DFT results

When rhombohedral Ga$_4$AlN$_4$P in R3m is calculated with PBEsol, the a-axis lattice constant is 3.269 Å and the unit-cell parameter c is 41.22 Å.
We ran PBE+D3(BJ) on Sb substituting for Se (site 3 of 4) in WMoSe2Te2 in Pm (12.5% Sb) and found that its a-axis lattice constant is 6.130 Å, its b-axis lattice constant is 3.389 Å, its unit-cell parameter c is 12.99 Å, its ⟨d⟩ from the doped site to its 3 NNs is 2.762 Å and its change in average atomic volume is -0.846 %.
We ran PBEsol on cubic LiAu$_3$ in Pm$\bar{3}$m and found that its a-axis lattice constant is 3.982 Å, its D$_{calc}$ is 15.72 g/cm³, its mean nearest-neighbour distance is 2.816 Å and its minimum interatomic distance is 2.816 Å. Measurements on LiAu3 (Pm-3m) find a = 3.973 Å (diffraction).
When Al substituting for Cd in wurtzite CdS in P63mc (under -0.8% of biaxial strain in the (0001) plane, 1 in 18) is calculated with PBE, the a-axis lattice constant is 4.167 Å, the unit-cell parameter c is 6.876 Å, the ⟨d⟩ from the doped site to its 4 NNs is 2.313 Å and the change in average atomic volume is -0.106 %.
When a (11-20) film of Ca$_2$N (about 9 Å thick) is calculated with PBE, the a-axis lattice constant is 6.251 Å, the b-axis lattice constant is 6.749 Å, the mean nearest-neighbour distance is 2.284 Å and the thickness between the outermost atoms is 7.132 Å.
We ran PBEsol on monoclinic RuNiSi$_2$ in P2$_1$ and found that its a-axis lattice constant is 4.559 Å, its b-axis lattice constant is 4.602 Å, its unit-cell parameter c is 4.560 Å, its D$_{calc}$ is 7.495 g/cm³, its mean nearest-neighbour distance is 2.368 Å and its β angle of the conventional unit cell is 90.03 deg.
We ran PBE+D3(BJ) on a Pb substitutional on Sb (Pb$_\text{Sb}$) in orthorhombic SbSI in Pnma (1 in 8) and found that its a-axis lattice constant is 8.501 Å, its b-axis lattice constant is 4.029 Å, its unit-cell parameter c is 10.13 Å, its ⟨d⟩ from the doped site to its 3 NNs is 2.895 Å and its change in average atomic volume is 0.433 %.
When monoclinic In$_3$Se$_2$S in Cm is calculated with PBE+D3(BJ), the a-axis lattice constant is 19.98 Å, the b-axis lattice constant is 3.973 Å, the unit-cell parameter c is 9.435 Å, the D$_{calc}$ is 5.269 g/cm³, the mean nearest-neighbour distance is 2.593 Å and the β angle of the conventional unit cell is 115.9 deg.
When lautite (CuAsS) in Pnma is calculated with PBEsol, the a-axis lattice constant is 11.26 Å, the b-axis lattice constant is 3.754 Å, the unit-cell parameter c is 5.358 Å, the D$_{calc}$ is 5.002 g/cm³, the mean nearest-neighbour distance is 2.262 Å and the minimum interatomic distance is 2.249 Å. In the lab, it shows a = 11.347, b = 3.753, c = 5.453 Å (298 K, diffraction, on the paper's own axes). In the lab, CuAsS (lautite, Pna21) shows a density of 4.9 g/cm³.
When a Br substitutional on Te (Br$_\text{Te}$) in monoclinic SnPtS$_2$Te$_2$ in P2/m (25% Br) is calculated with rev-vdW-DF2, the a-axis lattice constant is 5.896 Å, the b-axis lattice constant is 3.853 Å, the unit-cell parameter c is 6.629 Å and the change in average atomic volume is 0.147 %.
When a Pb substitutional on Na (Pb$_\text{Na}$) in cubic NaCu$_2$ in Fd$\bar{3}$m (1 in 8) is calculated with r2SCAN, the a-axis lattice constant is 7.152 Å, the ⟨d⟩ from the doped site to its 16 NNs is 2.995 Å and the change in average atomic volume is 0.434 %.
We ran PBE+D3(BJ) on SnSSe in P21/m and found that its a-axis lattice constant is 5.918 Å, its b-axis lattice constant is 3.752 Å, its unit-cell parameter c is 6.483 Å, its D$_{calc}$ is 5.301 g/cm³, its mean nearest-neighbour distance is 2.628 Å and its β angle of the conventional unit cell is 90.54 deg.
We ran PBEsol on orthorhombic SnGeSi$_2$O$_8$ in Imm2 and found that its a-axis lattice constant is 6.164 Å, its b-axis lattice constant is 6.316 Å, its unit-cell parameter c is 5.748 Å, its D$_{calc}$ is 5.573 g/cm³, its mean nearest-neighbour distance is 1.805 Å and its mean nearest-neighbour (NN) distance of silicon for a coordination number of 6 is 1.826 Å.
We ran PBEsol on orthorhombic ZnInAlO$_4$ in Imma and found that its a-axis lattice constant is 5.916 Å, its b-axis lattice constant is 6.119 Å and its unit-cell parameter c is 8.589 Å.
When N substituting for O (6-fold site) in tetragonal SrTiO3 in I4/mcm (4.17% N) is calculated with LDA, the a-axis lattice constant is 5.441 Å, the unit-cell parameter c is 7.777 Å, the ⟨d⟩ from the doped site to its 2 NNs is 1.930 Å and the change in average atomic volume is 0.549 %.
We ran r2SCAN on Ge substituting for Ga in wurtzite GaSb in P63mc (25% Ge) and found that its a-axis lattice constant is 4.413 Å, its unit-cell parameter c is 7.001 Å, its ⟨d⟩ from the doped site to its 4 NNs is 2.676 Å and its change in average atomic volume is 2.282 %.
We ran r2SCAN on a Ni substitutional on Co (Ni$_\text{Co}$) (site 3 of 4) in orthorhombic Ti$_2$NbCo$_9$ in Cmmm (5.56% Ni) and found that its a-axis lattice constant is 5.048 Å, its b-axis lattice constant is 15.14 Å, its unit-cell parameter c is 3.552 Å, its ⟨d⟩ from the doped site to its 12 NNs is 2.525 Å and its change in average atomic volume is 0.149 %.
When an Au substitutional on Cu (Au$_\text{Cu}$) in S-phase MgCuAl$_2$ (12.5% Au) is calculated with r2SCAN, the a-axis lattice constant is 3.994 Å, the b-axis lattice constant is 9.256 Å, the unit-cell parameter c is 7.091 Å, the ⟨d⟩ from the doped site to its 9 NNs is 2.666 Å and the change in average atomic volume is 1.291 %.
When an Al substitutional on Sn (Al$_\text{Sn}$) (next to 4 Ge) in trigonal Sn$_3$CGe$_2$ in P3m1 (1 in 12) is calculated with PBE, the a-axis lattice constant is 4.078 Å, the unit-cell parameter c is 10.27 Å, the ⟨d⟩ from the doped site to its 4 NNs is 2.457 Å and the change in average atomic volume is -2.503 %.
We ran PBEsol on a S substitutional on N (S$_\text{N}$) in hexagonal ordered W$_{0.5}$Mo$_{0.5}$N in P6$_3$/mmc (1 in 16) and found that its a-axis lattice constant is 2.866 Å, its unit-cell parameter c is 11.48 Å, its ⟨d⟩ from the doped site to its 6 NNs is 2.296 Å and its change in average atomic volume is 2.699 %.
When Bi substituting for Ta (3-fold site) in Ta3CN2 in Amm2 (16.7% Bi) is calculated with PBE, the a-axis lattice constant is 2.901 Å, the b-axis lattice constant is 9.523 Å, the unit-cell parameter c is 5.409 Å, the ⟨d⟩ from the doped site to its 3 NNs is 2.466 Å and the change in average atomic volume is 5.622 %.
We ran PBE on B2 AlCo in Pm$\bar{3}$m and found that its a-axis lattice constant is 2.852 Å, its D$_{calc}$ is 6.151 g/cm³, its mean nearest-neighbour distance is 2.470 Å and its mean nearest-neighbour (NN) distance of cobalt for a coordination number of 8 is 2.470 Å. Experimentally, it has a = 2.864 Å (β, CsCl type) and a density of 6.1 g/cm³.
When orthorhombic Ti$_2$NbCN$_2$ in Amm2 is calculated with r2SCAN, the a-axis lattice constant is 4.333 Å, the b-axis lattice constant is 4.330 Å and the unit-cell parameter c is 12.98 Å.
When a Ga substitutional on Ir (Ga$_\text{Ir}$) in orthorhombic RuIr$_2$NiSi$_8$ in Cmmm (1 in 4) is calculated with r2SCAN, the a-axis lattice constant is 7.949 Å, the b-axis lattice constant is 11.35 Å, the unit-cell parameter c is 3.939 Å, the ⟨d⟩ from the doped site to its 8 NNs is 2.588 Å and the change in average atomic volume is 1.519 %.
When a Sc substitutional on Ti (Sc$_\text{Ti}$) (site 1 of 2) in orthorhombic ordered TiSi$_{0.75}$Ge$_{0.25}$ in Cmmm (25% Sc) is calculated with LDA, the a-axis lattice constant is 7.537 Å, the b-axis lattice constant is 8.305 Å, the unit-cell parameter c is 3.758 Å, the ⟨d⟩ from the doped site to its 12 NNs is 2.804 Å and the change in average atomic volume is 4.133 %.
We ran PBEsol on MoGeSi in I4mm and found that its a-axis lattice constant is 3.242 Å, its unit-cell parameter c is 8.002 Å, its D$_{calc}$ is 7.767 g/cm³, its mean nearest-neighbour distance is 2.615 Å and its minimum interatomic distance is 2.613 Å.
We ran PBEsol on rhombohedral Hf$_2$CN in R$\bar{3}$m and found that its a-axis lattice constant is 3.224 Å and its unit-cell parameter c is 15.79 Å.
When a Ti substitutional on Sb (Ti$_\text{Sb}$) in monoclinic TaSbO$_5$ in Pm (1 in 4) is calculated with PBE, the a-axis lattice constant is 3.887 Å, the b-axis lattice constant is 3.869 Å, the unit-cell parameter c is 6.829 Å, the ⟨d⟩ from the doped site to its 6 NNs is 2.000 Å and the change in average atomic volume is -0.436 %.
When P substituting for Se (next to 3 W) in WMoSe4 in P-6m2 (1 in 16) is calculated with PBE+D3(BJ), the a-axis lattice constant is 3.280 Å, the unit-cell parameter c is 12.53 Å, the ⟨d⟩ from the doped site to its 3 NNs is 2.413 Å and the change in average atomic volume is -1.407 %.
When B substituting for C (site 3 of 3) in Nb2Si3C5 in Imm2 (4% B) is calculated with r2SCAN, the a-axis lattice constant is 3.152 Å, the b-axis lattice constant is 16.22 Å, the unit-cell parameter c is 4.671 Å, the ⟨d⟩ from the doped site to its 4 NNs is 2.088 Å and the change in average atomic volume is 0.502 %.
We ran PBE on a N substitutional on C (N$_\text{C}$) (next to 6 Nb) in trigonal Nb$_2$TiC$_3$ in P$\bar{3}$m1 (8.33% N) and found that its a-axis lattice constant is 3.136 Å, its unit-cell parameter c is 7.658 Å, its ⟨d⟩ from the doped site to its 6 NNs is 2.250 Å and its change in average atomic volume is -0.341 %.
We ran PBEsol on FeCoNiAl in P4mm and found that its a-axis lattice constant is 2.877 Å, its unit-cell parameter c is 5.521 Å, its D$_{calc}$ is 7.282 g/cm³, its mean nearest-neighbour distance is 2.439 Å and its minimum interatomic distance is 2.415 Å.